Crystal	Symmetry	Case	Functional	Remark	Result	experiment
3R-silver indium oxide	-	+1% [112̄0] uniaxial strain	DFT (PBEsol)	-	c-axis lattice parameter 18.80 angstrom; D_calc 7.219 g cm⁻³; average nearest-neighbor distance ⟨d_NN⟩ 2.092 angstrom; shortest bond length from In to its first coordination sphere 2.169 angstrom; largest In–ligand distance in the first coordination shell 2.180 angstrom; strain averaged over the two transverse directions -0.259 %	unstrained AgInO2 (R-3m): a = 3.277, c = 18.878 Å (diffraction)
ruthenium monoboride	P6̄m2	(101̄0) biaxial strain, ε = -1%	r2SCAN meta-GGA	-	c-axis lattice parameter 2.817 angstrom; D_calc 9.367 g cm⁻³; average nearest-neighbor distance ⟨d_NN⟩ 2.164 angstrom; shortest bond length from Ru to its first coordination sphere 2.164 angstrom; largest Ru–ligand distance in the first coordination shell 2.172 angstrom; strain perpendicular to the (101̄0) plane 0.660 %	unstrained RuB (WC type, P-6m2): a = 2.852, c = 2.855 Å
ScAu4	I4/m	+1.6% uniaxial strain along [110]	r2SCAN meta-GGA	-	c-axis lattice parameter 4.015 angstrom; D_calc 15.55 g cm⁻³; average nearest-neighbor distance ⟨d_NN⟩ 2.880 angstrom; shortest bond length from Au to its first coordination sphere 2.872 angstrom; largest Au–ligand distance in the first coordination shell 3.054 angstrom; strain averaged over the two transverse directions -0.572 %	-
Ti2Ag	I4/mmm	-2% uniaxial strain along [100]	r2SCAN meta-GGA	-	c-axis lattice parameter 12.08 angstrom; D_calc 6.639 g cm⁻³; average nearest-neighbor distance ⟨d_NN⟩ 2.820 angstrom; shortest bond length from Ti to its first coordination sphere 2.789 angstrom; largest Ti–ligand distance in the first coordination shell 2.924 angstrom; strain averaged over the two transverse directions 0.709 %	unstrained Ti2Ag (MoSi2 type (C11b), I4/mmm): c = 11.82 Å
W2B	I4/mcm	+1.5% uniaxial strain along [100]	r2SCAN meta-GGA	-	c-axis lattice parameter 4.731 angstrom; D_calc 16.97 g cm⁻³; average nearest-neighbor distance ⟨d_NN⟩ 2.378 angstrom; shortest bond length from W to its first coordination sphere 2.384 angstrom; largest W–ligand distance in the first coordination shell 3.048 angstrom; strain averaged over the two transverse directions -0.415 %	unstrained W2B (I4/mcm): a = 5.568, c = 4.744 Å (powder, X-ray diffraction); unstrained W2B (γ, tetragonal, I4/mcm): density 17.14 g/cm³
TiMoHfC₃ (titanium molybdenum hafnium carbide)	P3m1	-	r2SCAN meta-GGA	doubtful: two programs disagree under PBEsol	c-axis lattice parameter 15.62 angstrom	-
ZnN6	C2	-1.6% biaxial strain in the (001) plane	r2SCAN meta-GGA	doubtful: two programs disagree under PBEsol	c-axis lattice parameter 7.282 angstrom	-
BaB₂PbO₆	R3̄	(101̄0) biaxial strain, ε = +3%	r2SCAN meta-GGA	-	c-axis lattice parameter 18.75 angstrom; D_calc 5.405 g cm⁻³; average nearest-neighbor distance ⟨d_NN⟩ 1.593 angstrom; shortest bond length from Ba to its first coordination sphere 2.730 angstrom; largest Ba–ligand distance in the first coordination shell 2.779 angstrom; strain perpendicular to the (101̄0) plane -2.490 %	-
La₂Zn₂PSbO₂	P4mm	+1.5% [100] uniaxial strain	r2SCAN meta-GGA	-	c-axis lattice parameter 9.237 angstrom; D_calc 6.185 g cm⁻³; average nearest-neighbor distance ⟨d_NN⟩ 2.467 angstrom; shortest bond length from La to its first coordination sphere 2.376 angstrom; largest La–ligand distance in the first coordination shell 2.409 angstrom; strain averaged over the two transverse directions -0.381 %	-
CuAgB₂S₄	I4̄	(100) biaxial strain, ε = +2.4%	HSE06 hybrid DFT	-	c-axis lattice parameter 9.008 angstrom; D_calc 4.288 g cm⁻³; average nearest-neighbor distance ⟨d_NN⟩ 2.072 angstrom; shortest bond length from S to its first coordination sphere 1.946 angstrom; largest S–ligand distance in the first coordination shell 1.982 angstrom; strain perpendicular to the (100) plane -2.375 %	-
cristobalite-type aluminium orthophosphate	I4̄	+0.75% [100] uniaxial strain	HSE06 hybrid DFT	-	c-axis lattice parameter 7.389 angstrom; D_calc 2.094 g cm⁻³; average nearest-neighbor distance ⟨d_NN⟩ 1.554 angstrom; shortest bond length from P to its first coordination sphere 1.518 angstrom; strain averaged over the two transverse directions 0.065 %	unstrained AlPO4 (berlinite (trigonal), P3121): density 2.62 g/cm³ (from lattice parameters)
rubidium iodate	R3c	-	r2SCAN meta-GGA	doubtful: a label or description may not fit the structure that was computed	c-axis lattice parameter 15.82 angstrom	-
intermetallic BaPt₃	R3̄m	-3% [112̄0] uniaxial strain	r2SCAN meta-GGA	-	c-axis lattice parameter 16.31 angstrom; D_calc 12.41 g cm⁻³; average nearest-neighbor distance ⟨d_NN⟩ 2.708 angstrom; shortest bond length from Pt to its first coordination sphere 2.610 angstrom; largest Pt–ligand distance in the first coordination shell 3.004 angstrom; strain averaged over the two transverse directions 0.615 %	-
SbAsN₆	R3	+1.5% [112̄0] uniaxial strain	r2SCAN meta-GGA	-	c-axis lattice parameter 6.562 angstrom; D_calc 4.922 g cm⁻³; average nearest-neighbor distance ⟨d_NN⟩ 1.578 angstrom; shortest bond length from Sb to its first coordination sphere 2.160 angstrom; largest Sb–ligand distance in the first coordination shell 2.174 angstrom; strain averaged over the two transverse directions -0.473 %	-
Ga4Te3Se3	P1	at 8 GPa	r2SCAN meta-GGA	doubtful: two programs disagree under PBEsol	c-axis lattice parameter 6.709 angstrom	-
TiCrC	P4/nmm	-	r2SCAN meta-GGA	doubtful	c-axis lattice parameter 7.043 angstrom	-